DFT results

Compound  Space group  Case  Theory  Remark  Result  experiment
AgSCN  R3m  -  r²SCAN  -  net magnetic moment μ 0.00 μB per atom  -
RbCu3S2 (rubidium copper sulfide)  No. 12  -  a fit to the RPA's screening (on r²SCAN's bands)  -  screening parameter μ 1.30 Å⁻¹  -
La4Bi3Br (lanthanum bismuth bromide)  No. 139  -  r²SCAN+rVV10  -  E_form -1.38 eV atom⁻¹  -
Y2AgGa3 intermetallic  No. 156  -  r²SCAN  -  mass per unit volume 6.56 g/cm^3; energy above the convex hull of competing phases 27 meV atom⁻¹; cohesive energy (E_coh) 3.92 eV atom⁻¹; D(E_F) 0.21 per eV per atom  -
Hf3TiO8  P-1  -  r²SCAN  -  mass per unit volume 8.84 g/cm^3; energy above the convex hull of competing phases 27 meV atom⁻¹; cohesive energy (E_coh) 7.53 eV atom⁻¹  -
Mg2GaSbN4  Pc  -  r²SCAN  -  E_form -0.57 eV atom⁻¹  -
Os5Pt intermetallic  No. 65  -  r²SCAN with the RPA's correction  -  average E_f of a set of vacancies after RPA correction 2.16 eV  -
Ag3BiTe4  R3m  -  HSE  -  calculated energy gap 0.00 eV  -
Zr3PSe3  No. 11  -  r²SCAN  -  average volume per atom 22.3 A^3/atom  -
BeGeAs2  No. 122  -  r²SCAN+rVV10  -  elongation ratio of the Wulff shape 1.02; flatness of the Wulff construction 1; percentage area of the main crystallographic form in the equilibrium habit 27 %; ⟨γ⟩_Wulff 1.13 J m-2; nanoparticle formation energy (size 5 nm) -0.072 eV atom⁻¹; particle sphericity from the Wulff construction 0.96  -
BaCu2Se2  I4/mmm  -  the study of doping limits (r²SCAN, against HSE06's band edges)  -  E_CBM − E_pin for n-type doping 1.07 eV  -
PrRh2P2  P4/nmm  -  RPBE  +0.45 eV on another face  ΔE_N (RPBE) -0.20 eV  -
pavonite (AgBi3S5)  -  -  r²SCAN+rVV10  -  average volume per atom 24.4 A^3/atom  volume = 24.46 Å³/atom (diffraction)
HfZrB4 (hafnium zirconium boride)  No. 47  -  r²SCAN  -  modulus of rigidity (G) 245 GPa; modulus of elasticity in tension 554 GPa  HfZrB4 (alloy, P6/mmm): Young's modulus = 528.2 GPa (98% dense, micro-indentation)
BaHgO2 (barium mercury oxide)  No. 166  -  r²SCAN  -  bulk modulus 52 GPa  -
Ti2Se  Pnma  (011) surface  r²SCAN  -  specific surface energy 1.43 J m-2  -